First-principles data

[HSEsol] cassiterite (stannic oxide), under biaxial strain of -1.5% in the (100) plane: calculated E_gap = 2.98 eV [expt.: SnO2 (P42/mnm): band gap 3.6 eV (n-type)]
[HSE] Rb2Cu2TiS4 (P42/mcm), +0.5% biaxial strain in the (001) plane: calculated E_gap = 2.70 eV [expt.: unstrained Rb2Cu2TiS4 (P42/mcm): band gap 2.19 eV (optical absorption)]
[HSE06+D3] C7H6FN3O4S2 (P1, no. 1), under biaxial strain of -1.2% in the (001) plane: calculated E_gap = 4.61 eV
[SCAN] C4Ta7Zr (Pm, no. 6): calculated E_gap = 0.00 eV
[HSE] BaCuLaS2Se (Cmcm, no. 63): calculated E_gap = 2.19 eV
[HSE06+D3(BJ)] silver tricyanomethanide (Ima2, no. 46), at p = 6 GPa: calculated E_gap = 4.07 eV
[LDA] ordered YGa2Sc0.5Al0.5N4 (Amm2, no. 38): calculated E_gap = 1.43 eV
[SCAN] ScNbZn4 (F-43m): calculated E_gap = 0.00 eV